Computed values

compound & symmetry & system & theory & remark & result & experiment \\
\hline
Cu2CdPbS2Se2 & Fmm2 & - & PBEsol & - & formation energy -0.30 eV per atom & - \\
Ti3S3SeTe2 & P31m & - & rVV10 & - & lowest optical-branch frequency at the BZ center (negative for an imaginary mode) 94.80 cm⁻¹ & - \\
monoclinic WP2 & - & under biaxial strain of +3% in the (100) plane & PBEsol & - & lowest optical-branch frequency at the BZ center (negative for an imaginary mode) 120.8 cm⁻¹ & - \\
HfAg5 & P4/mmm & +2% biaxial strain in the (001) plane & MACE-MPA-0 (machine-learned potential) & - & lowest optical-branch frequency at the BZ center (negative for an imaginary mode) 57.81 cm⁻¹ & - \\
Ta2Li & P21/m & - & r²SCAN & - & unit-cell edge length a 2.683 Å; unit-cell parameter b 4.746 Å; cell parameter along the c axis 8.461 Å; density ρ 11.37 g cm⁻³; ⟨dNN⟩ 2.683 Å; ∠(a, c) of the conventional cell 90.94 deg & - \\
AlB4N5 & Imm2 & -1% biaxial strain in the (001) plane & PET-OMat-S+D3(BJ) (machine-learned potential) & - & volume per atom 6.6 Å^3/atom & - \\
CaV2O6 & C2/m & - & PBEsol & - & static dielectric constant κ 11.1 & static permittivity 10.2 (powder, microwave dielectric measurement) \\
ordered Hg0.8Cd0.2Te & I-4m2 & - & r²SCAN & - & volume per atom 35.5 Å^3/atom & - \\
MnPb & P213 & - & HSE06 & - & lowest optical-branch frequency at the BZ center (negative for an imaginary mode) 23.44 cm⁻¹ & - \\
Si2CGe & P63mc & - & PBEsol & - & D(E) averaged from about 0.2 eV below to about 0.2 eV above EF 0.210 states/eV per atom & - \\
Cs3KCu3Ag & Pmm2 & - & PBEsol & - & formation energy 0.34 eV per atom & - \\
NbFe2In & Fm-3m & - & HSE06 & - & formation energy 0.48 eV per atom & - \\
BaCaCu2Zn2 & P-3m1 & using the BaCaAg2Zn2 cell parameters & PBEsol & - & D(E) averaged from about 0.2 eV below to about 0.2 eV above EF 0.656 states/eV per atom & - \\
W2RuNi & Pmm2 & +2% [001] uniaxial strain & PBEsol & - & volume per atom 13.9 Å^3/atom & - \\
Cu2GaBTe4 & I-4 & - & SCAN & doubtful: it includes the strain energy of another functional's geometry & formation energy -0.08 eV per atom & - \\
Cu2GaAsSe4 & I-42m & - & mBEEF & doubtful: the gap is so narrow that the bands may be inverted & directional harmonic mean hole mass ⟨1/mh*⟩⁻¹ 0.598 m_e & - \\